Calculated properties

Within r²SCAN+D3(BJ), CaPdO3 (space group P6322) is found to have a cell volume per atom of 13.4 Å³ per atom.

D022 TaNi$_3$ (biaxial ε$_∥$ = -1.2%, (001) plane) was studied in EAM (force field), where its cell volume per atom equals 11.7 Å³ per atom. Experiment gives unstrained TaNi3 (I4/mmm) a volume of 12.26 Å³/atom (diffraction).

Hf$_3$Rh$_6$Zn$_2$Ga (space group Immm) (at 15 GPa) was studied in r²SCAN, where its lowest optical-branch frequency at the BZ center (negative for an imaginary mode) equals 92.60 1/cm.

R-Nb$_2$O$_5$ (uniaxial strain ∥ [001]: -3%) was studied in HSE, where its calculated lowest direct bandgap equals 4.374 eV, its total energy per atom referenced to zero strain equals 9.417 meV per atom and its uniaxial stress σ (positive in tension) equals -8.034 GPa. Experimentally, unstrained Nb2O5 (orthorhombic T-phase, Pbam) has a band gap of 3.42 eV (powder, UV-vis spectroscopy).

Zr5Co (space group P4/mmm) (+1.5% shear strain between [100] and [001]) was studied in EAM (force field), where its total energy per atom referenced to zero strain equals 0.836 meV per atom and its shear stress σ$_s$ equals 0.867 GPa.

Sc$_2$ZrZn (space group P4mm) was studied in r²SCAN, where its bulk resistivity × MFP, basal plane equals 17.30 10⁻¹⁶ Ω m² and its ρλ figure of merit for c-axis transport equals 31.45 10⁻¹⁶ Ω m².

Within AM05, Cs$_4$Cu$_3$Ag (space group Pmm2) is found to have a formation energy of 0.34 eV atom⁻¹.

WNi$_3$ (space group Pm-3n) was studied in r²SCAN-L, where its cell volume per atom equals 12.0 Å³ per atom.

Within GGA-PBEsol, Ba3P2Se8 (space group R-3m) is found to have an elastic constant C$_{33}$ of 68.02 GPa, an elastic constant C$_{44}$ of 9.89 GPa, a ν$_{VRH}$ of 0.320, an aggregate compressional wave velocity V$_P$ of 3.411 km s⁻¹, a polycrystalline shear wave velocity of 1.755 km s⁻¹ and a Θ$_D$ (elastic) of 192.6 K.

Within MACE-MPA-0 (machine-learned potential), InAl3P3Sb (space group P3m1) is found to have a formation energy of -0.35 eV atom⁻¹.

Ti$_3$Ir$_2$Ga$_3$ (space group P-62m) was studied in HSEsol, where its cell volume per atom equals 15.3 Å³ per atom.

Hg$_2$GeTe$_4$ (space group I-42m) was studied in r²SCAN (remark: without LO-TO splitting), where its highest Γ-point phonon frequency equals 224 1/cm.